{"formula": "PdCu4Zn2", "sg": "I4/mmm", "xc": "DFT-r2SCAN", "ΔHf [eV atom⁻¹]": -0.18}
{"formula": "magnesium hafnium hydride MgHfH4", "sg": "R-3m, No. 166", "xc": "DFT-PBEsol", "constant-volume pressure rise per kelvin at 300 K from DFT-PBEsol [MPa/K]": 2.91}
{"formula": "mercury tantalum chloride Hg4TaCl6", "sg": "Pm, No. 6", "xc": "r2SCAN+rVV10", "ρ_calc [g/cm3]": 6.86, "energy relative to the most stable decomposition products [meV per atom]": -16, "cohesive energy per atom [eV atom⁻¹]": 2.80, "density of states at the Fermi level [per eV per atom]": 0.06}
{"formula": "ZrMo3 intermetallic", "sg": "Pm-3n, No. 223", "xc": "r2SCAN+rVV10", "average volume per atom [Å^3/atom]": 17.2}
{"formula": "CsSbO(OH)4", "sg": "P-1, No. 2", "xc": "DFT-HSE06", "total magnetic moment per atom [μB/atom]": 0.00}
{"formula": "potassium niobium selenide KNbSe2", "sg": "P6_3mc, No. 186", "xc": "DFT-r2SCAN", "electronic part of the relative permittivity at the r²SCAN level": 11.20}
{"formula": "RbKSn4 intermetallic", "sg": "Cm, No. 8", "xc": "DFT-r2SCAN", "width of the photon-energy interval showing hyperbolic behaviour [eV]": 0.00, "C*ab": 3, "lightness L*": 72, "a* value": 1, "CIE b*": -3, "fraction of incident solar radiation absorbed by a flat surface [%]": 56}
{"formula": "LuRh6Ge4", "sg": "P-6m2", "xc": "DFT-r2SCAN", "average volume per atom [Å^3/atom]": 15.2}
{"formula": "C54 titanium disilicide", "sg": "Fddd, No. 70", "xc": "DFT-PBEsol", "total magnetic moment per atom [μB/atom]": 0.00}
{"formula": "TlPb2S2F", "sg": "I4/mmm, No. 139", "xc": "rev-vdW-DF2", "average volume per atom [Å^3/atom]": 25.4}
{"formula": "AgO", "sg": "Fm-3m", "expt.": "AgO (C2/c): volume 13.33 Å³/atom (diffraction)", "xc": "r2SCAN+rVV10", "average volume per atom [Å^3/atom]": 12.1}
{"formula": "CaOs4Sb12 skutterudite", "xc": "DFT-r2SCAN", "average volume per atom [Å^3/atom]": 24.2}
{"formula": "4Hc-tantalum(IV) selenide", "xc": "r2SCAN, for the best-conducting or the mean polarisation", "energy ħω_pl of the lowest plasma resonance (highest-conductivity or mean polarisation) [eV]": 1.04}
{"formula": "BaInSn2 intermetallic", "sg": "P4/mmm, No. 123", "xc": "DFT-r2SCAN", "ΔHf [eV atom⁻¹]": -0.36}
{"formula": "NaSr2AuO4", "sg": "P4/mmm", "xc": "DFT-r2SCAN", "calculated smallest valence-to-conduction band separation at the same k-point [eV]": 1.89}
{"formula": "Pt5Al3 intermetallic", "sg": "Pbam, No. 55", "xc": "DFT-r2SCAN", "net transport spin polarization along the majority-spin direction [%]": 0.0, "smallest unscreened plasma frequency for any polarisation direction [eV]": 3.13, "maximum plasma frequency over all directions [eV]": 4.36, "ρλ [10⁻¹⁶ Ω m²]": 20.5, "ρ0λ along the optimal transport axis [10⁻¹⁶ Ω m²]": 16.2, "resistivity–mean free path product along the least favorable axis [10⁻¹⁶ Ω m²]": 26.0}
{"formula": "RbLa2CuTeS3", "sg": "Cmcm, No. 63", "case": "element: Rb", "xc": "DFT-PBEsol", "PBEsol ω_min over optical phonons at Γ and cell-doubling phonons [cm-1]": 22}
{"formula": "tristrontium uranate (Sr3UO6)", "sg": "P2_1/c, No. 14", "xc": "DFT-r2SCAN", "total magnetic moment per atom [μB/atom]": 0.00}
{"formula": "Sb2SiO5", "sg": "Cmc2_1, No. 36", "xc": "DFT-HSE06", "calculated Eg [eV]": 4.28}
{"formula": "YBO2Se", "sg": "Cmc21", "xc": "Boltzmann equation in r2SCAN", "isotropic average of the lattice thermal conductivity at 300 K at the r2SCAN level [W/(m K)]": 3.66}
{"formula": "Bi4Re2O13", "sg": "P21", "xc": "r2SCAN+rVV10", "total (electronic + ionic) dielectric constant": 15.0}
{"formula": "Zr2Bi intermetallic", "sg": "I4/mmm, No. 139", "xc": "r2SCAN+rVV10", "ΔHf [eV atom⁻¹]": -0.45}
{"formula": "Y5In3 intermetallic", "sg": "I4/mcm, No. 140", "xc": "DFT-r2SCAN", "RMS Fermi velocity vF,rms [10⁵ m/s]": 2.94}
{"formula": "Li3NiNCl", "sg": "Pmmm, No. 47", "xc": "DFT-r2SCAN", "average volume per atom [Å^3/atom]": 15.6}
{"formula": "potassium thallium chloride KTlCl2", "sg": "Fm-3m, No. 225", "xc": "r2SCAN+rVV10", "remark": "without LO-TO splitting", "highest-frequency Γ mode without LO–TO splitting [cm-1]": 146}
{"formula": "sodium lithium gold telluride Na2LiAuTe2", "sg": "Ibam, No. 72", "xc": "DFT-r2SCAN", "ρ_calc [g/cm3]": 4.83, "energy relative to the most stable decomposition products [meV per atom]": 29, "cohesive energy per atom [eV atom⁻¹]": 2.82}
{"formula": "KYNi3As3O", "sg": "P4/nmm", "xc": "DFT-r2SCAN", "middle plasma frequency divided by the lowest": 17.7}
{"formula": "sodium titanium molybdenum oxide Na2TiMo2O9", "sg": "P3c1, No. 158", "xc": "r2SCAN, of the electrons alone, at long wavelengths", "optical index n": 2.313, "double refraction": 0.167}
{"formula": "HgTaO3", "sg": "P-31m", "xc": "a calculation of effective masses (r2SCAN on HSE06's structure, without spin-orbit coupling)", "averaged hole mass from the r2SCAN meta-GGA [m_e]": 0.72, "conduction-band density of states effective mass [m_e]": 2.58, "effective electron mass mn* in the direction of lowest mass [m_e]": 0.43, "electron effective mass in the heaviest direction [m_e]": 2.53, "splitting between the lowest and next conduction bands at the conduction band minimum [eV]": 1.53, "DOS effective mass md* for holes [m_e]": 1.34}
{"formula": "SrMgZn4P4", "sg": "P2/m", "xc": "DFT-PBEsol", "ΔHf [eV atom⁻¹]": -0.53}
{"formula": "SrAlSn intermetallic", "sg": "P6_3mc, No. 186", "xc": "DFT-r2SCAN", "ΔHf [eV atom⁻¹]": -0.50}
{"formula": "ilmenite FeTiO3", "sg": "R-3", "xc": "DFT-HSE06", "calculated smallest valence-to-conduction band separation at the same k-point [eV]": 2.03}